First-principles data

According to r²SCAN, Ba₂TiVO₆ in P4/mmm, #123 (under uniaxial strain of +3% in the [001] direction, other dimensions fixed) has a magnetic moment of 0.10 μB per atom.

At the PBE+U level, GdNi₈As₂P₃ in Pmmn, #59 shows a mean atomic volume of 13.3 Å^3/atom.

When AgCl (Fm-3m) is measured, the formation enthalpy is -127 kJ/mol (298.15 K). According to PET-MAD-S 1.6 (machine-learned potential), rock-salt silver chloride in Fm3̄m, #225 has a ΔEf of -0.64 eV per atom.

According to PET-OMat-S (machine-learned potential), TiTaNbC₃ in P3̄m1, #164 (P3̄m1 site ordering, fraction of unlike pairs = 33%) has a ΔEf of -0.71 eV per atom.

At the PBE level, SnS₂ (tin disulfide) in Fd3̄m, #227 shows a mean atomic volume of 24.4 Å^3/atom.

As measured, unstrained LiNbO3 (R3c) has a = 5.148, c = 13.863 Å (hexagonal axes). As measured, unstrained LiNbO3 (trigonal, R3c) has a density of 4.64 g/cm³ (X-ray density). At the PBEsol level, ferroelectric lithium niobate in R3c, #161 (+0.8% (101̄0) biaxial strain) shows a unit cell dimension c of 13.93 Å, a crystal density of 4.623 g/cm^3, a mean distance to the closest neighbouring atom of 1.917 Å, a minimum first-shell distance around O of 1.878 Å, a longest O–neighbour distance in the first coordination sphere of 2.262 Å and an out-of-plane strain normal to (101̄0) of -0.518 %.

At the LDA level, murdochite-type Ni6MnO8 in Fm-3m (remark: not the ground state) shows a DOS near EF (about ±0.4 eV) of 1.210 states/eV per atom and a maximum local spin moment of 0.003 Bohr magnetons.

At the PBE level, LiFePb₄ in I4/mcm, #140 shows a magnetic moment of 0.00 μB per atom.

According to PBE, VCr₂AlO₆ in R3, #146 (remark: not the ground state) has a bulk modulus B of 218 GPa.

According to PET-OMat-S (machine-learned potential), GeBiSbS4 in I-4m2 has a mean atomic volume of 24.2 Å^3/atom.

At the PBEsol level, NaLiV₂O₆ in C2/c, #15 (+2% (001) biaxial strain) shows an energy relative to the unstrained structure of 1.193 meV atom⁻¹ and a mean in-plane stress σ∥ (positive = tensile) of 0.969 GPa.

According to PBE+D3(BJ), monoclinic indium monoselenide has a mean atomic volume of 25.7 Å^3/atom.

At the Stillinger-Weber (force field) level, Cd₄Hg₂SSe₅ in P3m1, #156 (remark: without LO-TO splitting) shows an ω_max(Γ) of 340 1/cm.

According to LDA, ordered Mg₀.₅Hg₀.₅Se in R3m, #160 (remark: without LO-TO splitting) has an ω_max(Γ) of 290 1/cm.

At the PBE level, ZrSiN2O in Cc (on the lattice of GeSiN2O) shows a reciprocal of the direction-averaged inverse hole effective mass of 1.160 m0.

According to PBE, ordered Ga₀.₅Al₀.₅Sb in P3m1, #156 (-1.5% (112̄0) biaxial strain) (remark: without LO-TO splitting) has an ω_max(Γ) of 315 1/cm.

At the LDA level, TiN (titanium nitride) shows a DOS near EF (about ±0.2 eV) of 0.392 states/eV per atom and an average Fermi velocity of 7.465 10⁵ m/s.

At the PBE+U level, 2H-silver cobalt oxide in P6₃/mmc, #194 shows a mean atomic volume of 11.2 Å^3/atom.

At the MACE-MPA-0 (machine-learned potential) level, YGa₂ in P6/mmm, #191 (uniaxial strain ∥ [0001]: +3%) (remark: without LO-TO splitting) shows an ω_max(Γ) of 262 1/cm.

According to rev-vdW-DF2, Nb₃Co₃SnGeSi₂ in Pm, #6 has a mean atomic volume of 15.6 Å^3/atom.

At the r²SCAN level, hcp tantalum in P6₃/mmc, #194 shows a DOS near EF (about ±0.2 eV) of 1.210 states/eV per atom and an average Fermi velocity of 5.066 10⁵ m/s.

At the PET-OMat-S (machine-learned potential) level, CoAl₃ in P4/mmm, #123 (remark: without LO-TO splitting) shows an ω_max(Γ) of 296 1/cm.

According to PBEsol, TaMnB₄ in R3m, #160 (-2% (0001) biaxial strain) has a DOS near EF (about ±0.2 eV) of 0.423 states/eV per atom, a spin polarisation near the Fermi level of 19.16 %, a maximum local spin moment of 1.218 Bohr magnetons, an energy relative to the unstrained structure of 14.23 meV atom⁻¹ and a mean in-plane stress σ∥ (positive = tensile) of -12.61 GPa.

According to SevenNet-l3i5 (machine-learned potential), In2PAs in P-4m2 has a mean atomic volume of 28.0 Å^3/atom.

At the LAK level, LaLu₂AlO₆ in P3m1, #156 (remark: doubtful) shows a reciprocal of the direction-averaged inverse hole effective mass of 5.804 m0.

According to MACE-MPA-0 (machine-learned potential), TiCoNiAl in Pmmm, #47 (remark: doubtful: it relaxed to a cell whose proportions differ from the given one's by over 8%) has a mean atomic volume of 12.6 Å^3/atom.

At the PBE level, Ba2ZrTiO6 in P4/mmm (-1% biaxial strain in the (110) plane) shows an a-axis lattice constant of 5.807 Å, a unit cell dimension c of 4.109 Å, a crystal density of 6.110 g/cm^3, a mean distance to the closest neighbouring atom of 2.188 Å, a minimum first-shell distance around Ti of 1.970 Å and a longest Ti–neighbour distance in the first coordination sphere of 2.054 Å.

At the SevenNet-l3i5+D3(BJ) (machine-learned potential) level, PbSnO2 in P4mm (+2% uniaxial strain along [001]) shows a mean atomic volume of 18.9 Å^3/atom.

At the rev-vdW-DF2 level, Cd₂HgTe₃ in C222, #21 (remark: doubtful: the gap is so narrow that the bands may be crossed or inverted) shows a theoretical minimum direct energy gap of 0.055 eV.

In the lab, unstrained BaTiO3 (Amm2) shows a highest zone-centre phonon of 532 cm⁻¹ (Raman scattering). According to revPBE, orthorhombic perovskite barium titanate (-1.2% (100) biaxial strain) (remark: without LO-TO splitting) has an ω_max(Γ) of 556 1/cm.

At the PBEsol level, CoNiO₂ in R3̄m, #166 (-1.2% (0001) biaxial strain) shows a mean atomic volume of 8.7 Å^3/atom.

According to PBE, ordered Mg₀.₂₅Zn₀.₇₅O in P3m1, #156 (+1.2% (0001) biaxial strain) (remark: without LO-TO splitting) has an ω_max(Γ) of 559 1/cm.